First-principles data

formula; symmetry; case; functional; result; experiment
tetragonal GeIn2P4Zn; No. 121; -; r2SCAN+rVV10; "shear modulus 41 GPa; elastic modulus 105 GPa"; -
CaHgSn2P4; I-4; -; HSE06; calculated lowest direct bandgap 1.08 eV; -
M-type GdTaO4; C2/c; -; r2SCAN; "maximum local moment m_max 6.87 Bohr magnetons; spontaneous magnetization 0.00 T; energy advantage of parallel spin alignment over the best alternative arrangement -1 meV per magnetic atom"; saturation moment per atom = 1.147 μB (powder, saturating magnetisation at 2 K and 9 T)
monoclinic Ag3Ba3Zn; No. 12; -; r2SCAN; E_f -0.25 eV atom⁻¹; -
tetragonal LaLi2Nb2O7; No. 139; (101) facet; r2SCAN; specific surface energy 1.01 J/m^2; -
monoclinic As3Cd2PSi2; No. 5; -; HSE06; calculated energy gap 1.72 eV; -
hexagonal antimony pentachloride (SbCl5); No. 194; (10-13) facet; r2SCAN+rVV10; specific surface energy 0.10 J/m^2; -
tetragonal CdHgMg2Se4; No. 121; gap: HSE06, wavelength: 589, thickness: 500; HSE06 (with r2SCAN's spin-orbit coupling added); "calculated band gap with SOC 1.88 eV; calculated lowest direct gap minus fundamental gap (SOC included) 0.00 eV"; -